Benchmark for elpasolite Rb2NaCoF6

Lattice constant a: lab: 8.42 Å (powder, X-ray diffraction) | calculated: r²SCAN 8.377 Å